First-principles data

Q: What does r²SCAN+rVV10 give for Zn3AsTe2 (space group P-3m1, trigonal)?
A: The bulk modulus is 44 GPa.

Task: estimate the DFT (r2SCAN) result for the (100) surface of MgCdZn3O5 (space group P21/c).
Answer: surface energy 0.78 J/m2

Task: estimate the DFT (r2SCAN) result for Ga8SbAs7 (space group Pmm2).
Answer: energy of formation -0.41 eV/atom

Q: What does DFT (r2SCAN) give for Ca5Tb4Ge10 (space group Amm2, orthorhombic)?
A: The volume is 23.4 Å³/atom.

Task: estimate the hybrid DFT (HSE06) result for BeB10C4 (space group C2, monoclinic).
Answer: calculated band gap 2.16 eV

Task: estimate the DFT (r2SCAN) result for MgZnSe4 (space group P21/c, monoclinic).
Answer: density 5.16 g/cm³, energy above competing phases 71 meV/atom and cohesive energy 2.92 eV/atom

Task: estimate the DFT (r2SCAN) result for Ni9GeIr4Te25 (space group P3).
Answer: net moment 0.00 μB/atom

Q: What does DFT (r2SCAN) give for CsPdSe (space group P21/c, monoclinic)?
A: The net moment is 0.00 μB/atom.

Q: What does hybrid DFT (HSE06) give for KBeP (space group P63/mmc, hexagonal)?
A: The calculated least direct gap is 2.02 eV.

Q: What does DFT (r2SCAN) give for CaCo2Si2 (space group Pnma, orthorhombic)?
A: The energy of formation is -0.31 eV/atom.

Q: What does DFT (r2SCAN) give for CsBaBi2Nb3O12 (space group Cm, monoclinic)?
A: The density is 6.35 g/cm³, the energy above competing phases is 84 meV/atom and the cohesive energy is 5.65 eV/atom.

Task: estimate the HSE06+D3 result for WBS3 (space group R3m, rhombohedral).
Answer: energy of formation -0.73 eV/atom

Q: What does r²SCAN+rVV10 give for CsKSe2 (011) (space group Pmmn, orthorhombic) (remark: about 0.4 eV more on a face of like energy)?
A: The semilocal electron affinity is 2.15 eV and the semilocal ionisation energy is 3.57 eV.

Measurements on Zn4B6O12Se (I-43m) find a volume of 9.85 Å³/atom (160 K, diffraction).
Q: What does DFT (r2SCAN) give for Zn4B6O12Se (space group I-43m, cubic)?
A: The volume is 9.8 Å³/atom.

Q: What does DD-r²SCANH with spin-orbit coupling give for alpha′-P4Se3?
A: The excess of the least direct gap over the band gap by DD-r2SCANH is 0.00 eV.

Task: estimate the r²SCAN+rVV10 result for MoSi2-type OsAl2.
Answer: bulk modulus 209 GPa

Q: What does DFT (r2SCAN) give for a dilute Sb solute in Pt2Si3 (space group P63/mmc)?
A: The heat of solution of Sb is 0.66 eV, the heat of solution of Sb at saturation is 0.84 eV, the change of volume by one atom of Sb is 9.5 Å³ and the excess of the heat at saturation over that from the element is 0.18 eV.

Q: What does DFT (r2SCAN) give for SrCaEr6Ir14Si14 (space group P4mm, tetragonal)?
A: The density is 11.39 g/cm³ and the states at Fermi level is 0.332 per eV per atom.

Q: What does DFT (r2SCAN) give for the (111) surface of C54 TiGe2 (space group Fddd)?
A: The work function is 4.42 eV.

Task: estimate the DFT (r2SCAN) result for Sc2ZrWReOs3 (space group Pmm2, orthorhombic).
Answer: energy of formation -0.37 eV/atom

Q: What does r²SCAN+rVV10 give for BiO2 (space group Pna21, orthorhombic)?
A: The density is 9.19 g/cm³, the energy above competing phases is 7 meV/atom and the cohesive energy is 3.92 eV/atom.

Task: estimate the r²SCAN+rVV10 result for BaLaSiN3 (space group Cmce).
Answer: calculated band gap 1.83 eV

Task: estimate the DFT (r2SCAN) result for Mo24N13 (space group Pm, monoclinic).
Answer: energy of formation -0.36 eV/atom

Q: What does DFT (r2SCAN) give for PtInPb (space group F-43m, cubic)?
A: The bulk modulus is 88 GPa.

Q: What does DFT (r2SCAN) give for TiCuGe (space group Pnma)?
A: The shear modulus is 65 GPa and the Young's modulus is 170 GPa.

Q: What does r²SCAN+rVV10 give for ThNi3 (space group Pmma)?
A: The density is 11.15 g/cm³, the energy above competing phases is 16 meV/atom, the cohesive energy is 5.64 eV/atom and the states at Fermi level is 0.55 per eV per atom.

Q: What does DFT (r2SCAN) give for NaWO3 (301) (space group Im-3, cubic)?
A: The surface energy is 1.23 J/m2.

Q: What does vdW-DF-cx give for GdSI (space group Pmmn)?
A: The net moment is 0.00 μB/atom.

Q: What does r²SCAN+D4 give for AlTe3 (space group P-3m1)?
A: The bulk modulus is 27 GPa.

In experiments on Ga2O3 (C2/m), the electron affinity is 4 eV.
Task: estimate the band alignment in G0W0 (on r²SCAN's bands) result for Ga2O3 (0001) (space group P-3m1, trigonal) (remark: the crystal distorts in a learned potential).
Answer: ionisation energy by G0W0 10.09 eV and electron affinity by G0W0 at the most stable face 7.48 eV

Q: What does DFT (r2SCAN) give for Na4W5S20 (space group P1, triclinic)?
A: The bulk modulus is 22 GPa.

Q: What does DFT (r2SCAN) give for PaOTe (space group P4/nmm, tetragonal)?
A: The energy of formation is -2.50 eV/atom.